First-principles data

Compound, Symmetry, Case, Functional, Remark, Result, expt.
CuTaN2, P63/mmc, -, r2SCAN+rVV10, -, calculated E_gap 0.84 eV, "CuTaN2 (R-3m): optical gap = 1.5 eV (powder, diffuse reflectance)"
SnSiO3, R-3, (0001) face, "DD-RSH-CAM, with the vacuum from r2SCAN+rVV10", -, E_vac − E_VBM (DD-RSH-CAM) 5.11 eV; electron affinity χ calculated with DD-RSH-CAM 2.12 eV, -
U2W3Si4, P21/c, (010) face, DFT-r2SCAN, -, WF 3.15 eV, -
HfNb4Sb3Te, Cm, -, DFT-r2SCAN, -, heat of formation -0.45 eV/atom, -
Ag2ZnTiO4, C2/m, (111) face, r2SCAN+rVV10, -, ionization potential (semilocal DFT) 5.58 eV; electron affinity (semilocal DFT) 4.24 eV, -
CuZn2AlS4, Pnma, -, DFT-HSE06, -, calculated E_gap 3.21 eV, -
Hg4OF6, P63mc, -, DFT-r2SCAN, -, heat of formation -1.40 eV/atom, -
Ca2Sb, I4/mmm, (001) face, DFT-PBE, -, specific surface energy 0.47 J/m2, -
"GaSb with 20% GaAs, doped with 10^15.3 cm⁻³ Zn, grown at 550 °C with anion share 0.42", -, -, VASP (PBEsol with hybrid band edges), "in holes, at the solubility limit", log₁₀(doping limit/cm⁻³) 19.99, -
HfNH, R-3m, -, DFT-HSE06, -, calculated minimum direct band gap 3.01 eV, -
ZrNF, Pmmn, -, HSE06+D3, -, magnetic moment 0.00 μB per atom, -
"magnesium-doped c-AlN with a doping level of 10^15 cm⁻³, grown in 10^−1 bar of hydrogen at 1300 °C (anion share 1) and post-annealed at 1100 °C", -, -, our DFT code (r2SCAN), "hydrogen from H2 or its compound with the anion, whichever gives it the lower chemical potential; an upper limit", log10 of the compensating charge density in cm⁻³ 12, -
AlVO4, Cmcm, -, G0W0 with the Bethe-Salpeter equation (from r2SCAN), -, calculated optical bandgap at the G0W0/BSE level 4.18 eV; lowest zero-momentum exciton energy E_X (G0W0/BSE) 4.18 eV; calculated electron–hole binding energy counted in the optical gap E_opt 1.35 eV, -
Cs2ZnCl4, P21/m, -, r2SCAN+rVV10, -, crystal density 3.48 g cm⁻³; energy relative to competing phases 11 meV/atom; atomization energy per atom 3.24 eV/atom, Cs2ZnCl4 (Pnma): density = 3.329 g/cm³ (pycnometry)
MoSi2-type HfPd2, -, -, DFT-r2SCAN, -, magnetic moment 0.00 μB per atom, -
quartz-type BAsO4, P3121, -, DFT-r2SCAN, -, magnetic moment 0.00 μB per atom, -